Calculated properties

PoSn (F$\bar{4}$3m) by mTASK -> theoretical band gap 0.37 eV
ClKORb$_{2}$ (100) surface (Cmcm), 4.1-Å-thick slab by AM05 (remark: doubtful: the pseudopotential, basis or grid may have caused an error) -> theoretical band gap 1.61 eV
Al$_{4}$Cl$_{4}$SSe$_{3}$ (P3m1) by PBEsol+D3 -> theoretical band gap 3.36 eV
AsCoNb$_{4}$ (P4/mcc) by DFT-HSE06 -> theoretical band gap 0.00 eV
FeV$_{11}$ (001) surface (Immm), 6.2-Å-thick slab by r2SCAN+rVV10 -> theoretical band gap 0.00 eV
HfN$_{4}$TiZr$_{2}$ (P$\bar{6}$m2) by HISS -> theoretical band gap 0.00 eV
Al$_{3}$CuRh$_{2}$ (110) surface (P4/mmm), 8.3-Å-thick slab by vdW-DF-cx -> theoretical band gap 0.00 eV
CaGe$_{3}$V (10$\bar{1}$0) surface (P6$_{3}$/mmc), 5.3-Å-thick slab by DFT-HSE06 -> theoretical band gap 0.00 eV
AlTa (110) surface (I4$_{1}$/amd), 11.1-Å-thick slab by HSE03 -> theoretical band gap 0.00 eV; vs expt.: bulk AlTa (phase not stated): band gap = 0 eV (metallic, no gap)
Ag$_{2}$BiIn$_{4}$SbTe$_{4}$ (C222) by B3PW91 -> theoretical band gap 0.33 eV
CoGaRuTa (F$\bar{4}$3m) by DFT-HSE06 -> theoretical band gap 0.00 eV
CuInS$_{2}$, (010)-oriented slab, ~8 Å thick, indexed on the ordered crystal's axes, outermost S replaced by Te by DFT-HSE06 -> theoretical band gap 1.95 eV
ordered Zr$_{0.5}$Ti$_{2.5}$O$_{4}$ (Cmmm) by PBEsol+DMFT -> theoretical band gap 0.00 eV
Ga$_{6}$HfTi$_{5}$ (001) surface (Immm), 11.9-Å-thick slab by DFT-HSE06 -> theoretical band gap 0.00 eV
AlCuW (P3$_{1}$12) by HISS -> theoretical band gap 0.00 eV
2H-AlP by DFT (LDA) -> theoretical band gap 1.81 eV; vs expt.: AlP (phase not stated): band gap = 2.45 eV (approximate)
Mg2PdSn2 (I41/amd), (001) surface, 4.9 Å film by DFT-HSE06 -> theoretical band gap 0.00 eV
Sb$_{2}$Ti$_{8}$Zn (001) surface (C2/m), 19.1-Å-thick slab by r2SCAN+D3(BJ) -> theoretical band gap 0.00 eV
Se$_{4}$SnV (C2/m), 2D slab, 2L by r2SCAN+D3(BJ) -> theoretical band gap 0.00 eV
YGa3Al2 (P-3m1), (11-20) surface, 4.5 Å film by DFT-HSE06 -> theoretical band gap 0.00 eV
FLaO$_{3}$Se (P$\bar{1}$) by TM -> theoretical band gap 4.25 eV
Al$_{3}$AsInSb$_{3}$ (Cm) by DFT-HSE06 -> theoretical band gap 1.45 eV
LiLaAu2Zn2 (C2/m) by r2SCAN+SOC -> theoretical band gap 0.00 eV
InMg$_{2}$NaSe$_{4}$ (Ama2) by B3PW91 -> theoretical band gap 2.36 eV
AgAu3Hg4Se3S (P1) by DFT-PBEsol -> theoretical band gap 0.30 eV
Mg2LaSnGe (I4mm), (100) surface, 6.6 Å film by DFT-HSE06 -> theoretical band gap 0.00 eV
FLa$_{2}$NSe (C2/m) by DFT-HSE06 -> theoretical band gap 3.02 eV
C$_{2}$GaSbSc$_{4}$ (P$\bar{6}$m2) by DFT-HSE06 -> theoretical band gap 0.00 eV
columbite O$_{2}$Ti (110) surface, 10.5-Å-thick slab by OFR2 -> theoretical band gap 2.77 eV; vs expt.: O2Ti (Pbcn): band gap = 3.18 eV (powder, nanostructure, valence-loss EELS and UV-VIS diffuse reflectance)
Ca$_{8}$Mg$_{2}$Rh, (001)-oriented slab, ~13 Å thick, indexed on the ordered crystal's axes, outermost Ca replaced by Ba by TASK -> theoretical band gap 0.00 eV
Pb6Se5Te (C2/m), (010) surface, 19.6 Å film by HISS -> theoretical band gap 0.85 eV
Cl$_{2}$GeY$_{2}$ (R$\bar{3}$m), 2D slab, 3L by HSE12s -> theoretical band gap 0.47 eV